First-principles data

When Sc2Zr17Cu6Ga3Si25S4 (Amm2) is calculated with DFT (LDA), the mean atomic volume is 16 Å³ per atom.

We ran r²SCAN+U on Ba3VO5 (I4/mcm) and found that its mean atomic volume is 17 Å³ per atom.

When Li7Ge2B3O12 (P-4) is calculated with B3LYP, the mean atomic volume is 9 Å³ per atom.

When Mo4Sb2O17 (P-1) is calculated with DFT-r2SCAN, the mean atomic volume is 12 Å³ per atom.

When AgAlSi2As4 (I-4) is calculated with DFT-HSE06, the mean atomic volume is 22 Å³ per atom.

When Ca3SnO (P6_3/mmc) is calculated with DFT-r2SCAN, the mean atomic volume is 23 Å³ per atom. Experiment gives Ca3SnO (Pm-3m) a volume of 22.59 Å³/atom (diffraction).

When PbO (Aem2) is calculated with r²SCAN+rVV10, the mean atomic volume is 19 Å³ per atom. Experiment gives PbO (P4/nmm) a volume of 19.63 Å³/atom (78 K, diffraction).

We ran r²SCAN+U on La16Ni7VO24F16 (P1) and found that its mean atomic volume is 14 Å³ per atom.

When Sc6Hf2N7 (P-3m1) is calculated with DFT-PBEsol, the mean atomic volume is 12 Å³ per atom.

When InGa3Se5 (P3m1) is calculated with r²SCAN+rVV10, the mean atomic volume is 25 Å³ per atom.

We ran DFT-r2SCAN on Ta2Fe2Ru3 (I4/mmm) and found that its mean atomic volume is 15 Å³ per atom.

When HgGaS2Cl (Pmn2_1) is calculated with r²SCAN+rVV10, the mean atomic volume is 24 Å³ per atom.

When Mg5Te4Se (R-3m) is calculated with HSE06+D3, the mean atomic volume is 23 Å³ per atom.

When Mg14MnIn (P-6m2) is calculated with DFT-r2SCAN, the mean atomic volume is 22 Å³ per atom.

When BiAsO4 (P21/m) is calculated with r²SCAN+D4, the mean atomic volume is 15 Å³ per atom. When BiAsO4 (P21/c) is measured, the volume is 13.35 Å³/atom (diffraction).

When CsLa2Ir2Si8 (Cmmm) is calculated with DFT-r2SCAN, the mean atomic volume is 22 Å³ per atom.

We ran r²SCAN+rVV10 on Ge31TcTe8Se24 (R3m) and found that its mean atomic volume is 24 Å³ per atom.

When KGaP2 (P2_12_12_1) is calculated with DFT-HSE06, the mean atomic volume is 25 Å³ per atom.

We ran DFT-r2SCAN on PaPt2In (P6_3/mmc) and found that its mean atomic volume is 20 Å³ per atom.

We ran DFT-r2SCAN on Zr6GeTa2O18 (C2/c) and found that its mean atomic volume is 12 Å³ per atom.

When La6InHf10Se6S20 (C2/m) is calculated with DFT-r2SCAN, the mean atomic volume is 25 Å³ per atom.

We ran DFT-r2SCAN on K2Zr6O6N3 (P-31m) and found that its mean atomic volume is 14 Å³ per atom.

We ran r²SCAN+rVV10 on La2BeO4 (P-6m2) and found that its mean atomic volume is 15 Å³ per atom.

We ran r²SCAN+rVV10 on cubic perovskite BaSnO3 and found that its mean atomic volume is 14 Å³ per atom. Experimentally, it has a volume of 13.87 Å³/atom (diffraction).

When 1T-ZrTe2 (P-3m1) is calculated with r²SCAN+D4, the mean atomic volume is 32 Å³ per atom.

When Mg6AsPN2 (R32) is calculated with r²SCAN+rVV10, the mean atomic volume is 15 Å³ per atom.

We ran DFT-r2SCAN on BiMgO3 (R3) and found that its mean atomic volume is 13 Å³ per atom.

When NaCuNb2S4 (P3m1) is calculated with DFT-r2SCAN, the mean atomic volume is 17 Å³ per atom.

When Ag2HgSnTe4 (Pmn2_1) is calculated with r²SCAN+rVV10, the mean atomic volume is 33 Å³ per atom.

We ran DFT-r2SCAN on SrAcAlTiO6 (P4_2/mmc) and found that its mean atomic volume is 12 Å³ per atom.

We ran DFT-r2SCAN on Ca2Mg2ZrSi3O12 (I4_1/acd) and found that its mean atomic volume is 11 Å³ per atom.

When Ti5Si5Se4S (P4/n) is calculated with DFT-r2SCAN, the mean atomic volume is 16 Å³ per atom.